Calculated properties

lutetium tantalate in I4_1/a / DFT-PBEsol / theoretical electronic band gap: 4.23 eV
tetragonal pentatungsten trisilicide, +0.8% (110) biaxial strain / DFT-HSE06 / theoretical electronic band gap: 0.00 eV; vs observed: unstrained W5Si3 (I4/mcm): band gap 0 eV (a metal, no gap)